DFT results

tetragonal RaFAt in P4/nmm, No. 129 was studied in mBEEF, where its directional harmonic mean hole mass ⟨1/m<sub>h</sub>*⟩⁻¹ equals 0.880 mₑ.
Within MS1, an Au<sub>i</sub> (q = 0) center in cubic CaAu<sub>7</sub> in Fm-3m, No. 225 (supercell of 32 atoms, under calcium-rich conditions) (remark: doubtful: it includes the strain energy of another functional's geometry) is found to have a ΔE<sub>f</sub> of 0.51 eV.
Within HISS, tetragonal YRh<sub>4</sub>Ge<sub>2</sub> (001) in P4<sub>2</sub>/mnm, No. 136 (film 3.8 angstroms in thickness) is found to have a near-Fermi-level density of states (DOS, window half-width ≈ 0.2 eV) of 0.423 states/eV per atom.
Within r²SCAN, Hg substituting for Al (site 2 of 2) in GaAl3N4 in P-4m2 (1 in 24) is found to have a computed largest energy gap near the Fermi level of 2.964 eV and a computed energy separation between the highest filled and lowest empty states of 0.062 eV. When Al0.75Ga0.25N (alloy, wurtzite, P63mc) is measured, the band gap is 5.25 eV (film, 300 K, deep-UV photoluminescence).
tetragonal Pt<sub>4</sub>NiAu (101) in P4/mmm, No. 123 (film 10.7 angstroms in thickness) was studied in mBEEF, where its near-Fermi-level density of states (DOS, window half-width ≈ 0.2 eV) equals 0.845 states/eV per atom, its spin polarisation near the Fermi level equals -5.18 % and its maximum spin magnetic moment on a single atom equals 1.273 Bohr magnetons.
tetragonal MgY<sub>4</sub>Te<sub>5</sub> in I4/m, No. 87 was studied in r²SCAN, where its formation energy per atom equals -1.41 eV atom⁻¹.
Within HSE06, AgBi2S3F in P21/m (remark: doubtful: it relaxed to a cell whose proportions differ from the given one's by over 8%) is found to have a computed band gap E<sub>g</sub> of 1.74 eV.
Mg substituting for Li in Rb2LiCdF6 in Fm-3m (1 in 4) was studied in LDA, where its near-Fermi-level density of states (DOS, window half-width ≈ 0.4 eV) equals 0.688 states/eV per atom.
Within LDA, a neutral Sn vacancy (site 2 of 5) in Sn5Ge9Si2 in Cm (48-atom cell) is found to have a near-Fermi-level density of states (DOS, window half-width ≈ 0.4 eV) of 0.173 states/eV per atom.
Within OFR2, a W<sub>Mo</sub> center in tetragonal TiMoAl<sub>4</sub> in I-4m2, No. 119 (1 in every 4 substituted) (remark: doubtful: it includes the strain energy of another functional's geometry) is found to have a substitution energy of 0.53 eV.
Within HSE06, a neutral Ba interstitial in BaSrPt8B2 in P6/mmm (36-atom cell) (remark: doubtful: a label or description may not fit the structure that was computed) is found to have a near-Fermi-level density of states (DOS, window half-width ≈ 0.4 eV) of 0.276 states/eV per atom.
A two-dimensional crystal of monoclinic Pd<sub>2</sub>GeO<sub>6</sub> in C2/m, No. 12 (thickness of 3 layers) was studied in r2SCAN+D3(BJ), where its cleavage energy E<sub>cl</sub> equals 0.42 J m⁻².